crystal  symmetry  case  method  remark  result  observed
tetradymite-type Bi₂Se₂Te  -  isolated sheet, thickness of 3 layers  PBE+D3(BJ)  -  valence band maximum below the vacuum level 5.42 eV  -
NbSnS₄  P3m1, #156  -  PBE+D3(BJ)  -  D(E) averaged from about 0.4 eV below to about 0.4 eV above E_F 0.316 states/eV per atom  -
In₂SeS(100) slab  Pmn2₁, #31  8.2 Å thick film  DFT-PBE  -  electron affinity 4.39 eV  -
beta-WB  Cmcm  (001) surface, 7.8 Å film  DFT-r2SCAN  -  work function Φ 4.56 eV  -
rutile-type SiO₂(110) slab  -  11.8 Å thick film  DFT (LDA)  -  valence band maximum below the vacuum level 8.25 eV  SiO2 (amorphous): ionisation energy 9.4 eV
SnBiSbTe4  C2/m  sheet, 1 layer  DFT (LDA)  -  electron affinity 4.58 eV  -
ZrMoSe2Te2  Pm  neutral Se-on-Te antisite (3-fold site), 24-atom cell  r²SCAN+rVV10  -  mean radial shift ⟨Δr⟩ of the defect's first neighbours (negative if inward) -0.005 angstrom; largest host-atom relaxation distance 0.215 angstrom  -
SnGe₂  Imm2, #44  -  DFT-PBE  -  V/N 27.8 Å3/atom  -
SrAl₂Si₂  P-3m1, #164  -  DFT-PBE  -  D(E) averaged from about 0.2 eV below to about 0.2 eV above E_F 0.130 states/eV per atom  -
Ga2AlP3  P3m1  (11-20) surface, 3.8 Å film  GLLB-SC  -  computed smallest valence-to-conduction band gap at the same k-point 3.422 eV  -
CrGaS₂Br₂  Pmm2, #25  isolated sheet, 1-layer  DFT-HSE06  doubtful  electron affinity 5.16 eV  -
HfZr₂N₃(110) slab  I4/mmm, #139  6.9 Å thick film  DFT-r2SCAN  -  D(E) averaged from about 0.2 eV below to about 0.2 eV above E_F 0.328 states/eV per atom  -
β-Ag₂Te  -  -  PET-MAD-S 1.6 (machine-learned potential)  -  V/N 23.1 Å3/atom  volume 22.58 Å³/atom (295 K, diffraction)
Ba2AlSb  Amm2  (010) surface, 5.2 Å film  PBE+D3(BJ)  -  valence band maximum below the vacuum level 2.21 eV  -
SnOS  P2₁3, #198  Zr_Sn, substitution level 1/8  DFT-PBEsol  -  unit-cell parameter a 5.726 angstrom; mean dopant–neighbour distance over the 3 closest atoms 2.070 angstrom; ΔV/V (per-atom volumes) -0.098 %  -
TiTaC₂  P4/mmm, #123  -  DFT-PBE  -  formation energy -0.84 eV atom⁻¹  -
FeCo₃(11-20) slab  P-6m2, #187  3.7 Å thick film  DFT-PBEsol  -  surface energy γ 2.80 J m-2  -
alpha-quartz GeO2  P3121  (0001) surface, 7.7 Å film  DFT-HSE06  -  valence band maximum below the vacuum level 9.55 eV  -
BaPbSn2F8  -  neutral F vacancy (site 4 of 4) in a sheet, 24-atom cell  MS2  doubtful  electron affinity 2.27 eV  -
TaVH  Fdd2, #43  -  DFT-PBE  -  V/N 11.4 Å3/atom  -
Mg₂STe(010) slab  Cm, #8  10.8 Å thick film  DFT-r2SCAN  -  electron affinity 3.03 eV  -
WMoS₃Te  P3m1, #156  As_Te (next to 3 W), doped with 16.7% arsenic  DFT-PBE  doubtful  total spin magnetic moment of the cell 0.009 Bohr magnetons; maximum atom-resolved spin moment 0.002 Bohr magnetons  -
beta-SbO₂(001) slab  C2/c, #15  9.1 Å thick film  DFT-PBEsol  -  computed energy gap 0.00 eV  bulk SbO2 (Pna21): band gap 3.26 eV (powder, UV-vis absorption at room temperature)
21R-SiC  R3m  B substituting for C (site 5 of 7), 4.76% B  DFT-PBE  -  unit-cell parameter a 3.102 angstrom; unit cell dimension c 53.46 angstrom; mean dopant–neighbour distance over the 4 closest atoms 1.952 angstrom; ΔV/V (per-atom volumes) 1.078 %  -
Rb₄PdPtC₄  C2/m, #12  -  DFT-PBE  doubtful  average electron effective mass 0.37 mₑ  -
zero-dimensional perovskite Cs4PbBr6  R-3c  -  DFT-PBE  -  V/N 45.7 Å3/atom  volume 42.74 Å³/atom (293 K, diffraction)
Ni₂H  R-3m, #166  -  DFT-PBE  -  magnetic moment 0.14 μ_B/atom  -
Hf3TiO8  Fmm2  Ta substituting for Hf (8-fold site), 1 in 6  vdW-DF-cx  -  maximum atom-resolved spin moment 0.431 Bohr magnetons  -
TaRu₃(111) slab  Pm-3m, #221  6.7 Å thick film  DFT-r2SCAN  -  mean nearest-neighbour (NN) spacing 2.665 angstrom; separation of the film's two opposite outermost atomic planes 4.356 angstrom; shortest interatomic distance 2.630 angstrom  -
WSSe  P-3m1, #164  -  optB88-vdW  -  computed smallest valence-to-conduction band gap at the same k-point 1.154 eV  WSSe (alloy, P63/mmc): optical gap 1.77 eV (1 layer, micro-photoluminescence peak)
tetragonal WSi₂  I4/mmm, #139  -  LDA (VWN)  -  D(E) averaged from about 0.4 eV below to about 0.4 eV above E_F 0.142 states/eV per atom  -
InGa₅PSb₅  Pmm2, #25  -  SevenNet-l3i5 (machine-learned potential)  -  bulk elastic modulus 36 GPa  -